Calculated properties

Zr3Co2NiSi3 [P3m1]
functional: BEEF-vdW
mean density of states in a window of roughly ±0.2 eV centred on EF: 0.352 states/eV per atom

Zr3AlC [Pm-3m], +1% biaxial strain in the (001) plane
functional: r²SCAN
mass density: 5.542 g/cc
mean nearest-neighbour (NN) spacing: 2.453 Å
minimum distance from Zr to its nearest neighbors: 2.249 Å
longest center-to-vertex distance in the Zr coordination polyhedron: 2.282 Å
(001) out-of-plane strain: -0.472 %

Co3Pt2Ni3 [R-3m]
functional: r2SCAN+rVV10
net magnetic moment μ: 1.13 μ_B/atom

AlB2N2As [P3m1]
functional: r²SCAN
formation energy: -0.48 eV/atom

Mg2ScAg [I4/mmm]
functional: v2-sregTM
mean density of states in a window of roughly ±0.2 eV centred on EF: 0.534 states/eV per atom

silver tetrachloroaurate (AgAuCl4) [C2/m]
functional: HSE06+D3(BJ)
theoretical direct band gap: 2.028 eV
median optical transition energy: 6.556 eV

Sc4WMn5 [P4/mmm], spins ferromagnetic
functional: rVV10
net magnetic moment μ: 0.57 μ_B/atom

CV2 [P-3m1], +2% biaxial strain in the (11-20) plane
functional: HSE06
mean magnitude of the group velocity on the Fermi surface: 2.791 10⁵ m/s
strain energy Es: 12.32 meV/atom
average in-plane stress (σxx + σyy)/2 (tensile > 0): 9.297 GPa

tetragonal SRO [I4/mcm]
functional: r²SCAN
V/N: 12.1 Å³/atom
measured: SrRuO3 (Pnma): volume = 12.08 Å³/atom (diffraction)

C26H26S2 [P-1]
functional: r2SCAN+rVV10
theoretical bandgap: 2.53 eV

C22H12Se4 [P-1]
functional: PBEsol+D3(BJ)
remark: doubtful: it includes the strain energy of another functional's geometry
formation energy: 0.15 eV/atom

ordered Hg0.4Zn0.6Se0.8Te0.2 [R3m]
functional: SevenNet-l3i5 (machine-learned potential)
elastic stiffness c44: 14.33 GPa
VRH Poisson's ratio: 0.344
longitudinal sound speed in the polycrystalline material: 3.355 km/s
polycrystalline transverse sound velocity: 1.636 km/s
Debye temperature ΘD from the average sound velocity: 181.0 K

PrAgAl3 [I4mm], +1.5% biaxial strain in the (100) plane
functional: BEEF-vdW
net magnetic moment μ: 0.47 μ_B/atom

SrPdSn3 [I4mm]
functional: OFR2
formation energy: -0.59 eV/atom

Co4RuSi5 [P4/m]
functional: SevenNet-l3i5 (machine-learned potential)
remark: doubtful: it relaxed to a cell whose proportions differ from the given one's by over 8%; without LO-TO splitting
top zone-centre optical mode: 329 cm^-1

Hg3SnZnTe5 [R3m], on the lattice of Pb3SnZnTe5
functional: HSE06
remark: doubtful: a control may not isolate what it is meant to, or may not be quite as described
theoretical bandgap: 0.00 eV

Os2PO5 [I4_1/amd], -1% uniaxial strain along [001]
functional: r²SCAN
mean density of states in a window of roughly ±0.4 eV centred on EF: 0.098 states/eV per atom
stress along the uniaxial loading direction (positive for tension): -1.367 GPa

Ti2VW3 [P4/mmm]
functional: HSE06
theoretical bandgap: 0.00 eV

ordered CaZn3Si0.5Ge0.5 [Amm2]
functional: PET-OMat-S (machine-learned potential)
lowest ω_opt(Γ) (< 0 if imaginary): 66.88 cm^-1

GaBPAs [R3m]
functional: LDA
formation energy: -0.10 eV/atom

Ge6SnSSe6 [R3m]
functional: GGA-PBEsol
V/N: 22.1 Å³/atom

AgCu2VSe4 [P-42m]
functional: GGA-PBEsol
compression modulus: 35 GPa

Hf3Co2NiSi3 [P3m1]
functional: r²SCAN
formation energy: -0.43 eV/atom

NpAl3 [Pm-3m]
functional: optPBE-vdW
theoretical bandgap: 0.00 eV

BaSrCa2Sb2O [I4mm]
functional: GGA-PBEsol
formation energy: -1.71 eV/atom

ZnSnO3 [P4/mbm]
functional: GGA-PBEsol
lowest ω_opt(Γ) (< 0 if imaginary): -195.1 cm^-1
strong-absorption edge at α = 10 × 10⁴ cm⁻¹: 2.866 eV
reflectance R at λ = 589 nm: 17.68 %
refractive index at 589 nm: 2.423
imaginary refractive index (589 nm): 0.238
refractive index at 193 nm: 2.377

ZrSn2 [P6422]
functional: GGA-PBEsol
formation energy: -0.53 eV/atom

BaAl2SnO6 [P4/mmm]
functional: r²SCAN
remark: doubtful: the average over energy may be far from the value at the Fermi level itself, and can even change the other way
mean density of states in a window of roughly ±0.2 eV centred on EF: 0.131 states/eV per atom

Co3AgAl3 [I4mm]
functional: GGA-PBEsol
formation energy: -0.12 eV/atom

ordered Ga0.75Al0.25P0.625Sb0.375 [R3m]
functional: PET-OMAD-S (machine-learned potential)
compression modulus: 65 GPa

Ta2CrGe3C6 [P3m1]
functional: PBEsol+DMFT
theoretical bandgap: 0.00 eV

Ag6ZnGa [P4/mmm]
functional: LDA (VWN)
mean density of states in a window of roughly ±0.2 eV centred on EF: 0.324 states/eV per atom